Simulation summary

Crystal	Space group	Case	Functional	Mean electron effective mass [m_e]	measured
antifluorite Li2S	Fm-3m	-	LDA	0.35	-
lime (CaO)	-	-	rev-vdW-DF2	0.55	CaO (phase not stated): electron mass = 0.68 m_e (700 to 800 K, polaron, Hall mobility)
Lu2InN3	P-3m1, #164	-	LDA	0.38	-
zinc-blende CdTe	F-43m	+1% biaxial strain in the (001) plane	PBE+SOC	0.05	unstrained CdTe (F-43m): electron mass = 0.096 m_e
BaSb2O6	P-31m, #162	-	LDA	0.42	-
hexagonal Na3Sb	-	-	WC	0.07	-
sphalerite ZnSe	-	-	PBEsol	0.09	electron mass = 0.17 m_e
In2AlN3	I-4m2, #119	-	optB86b-vdW	0.08	-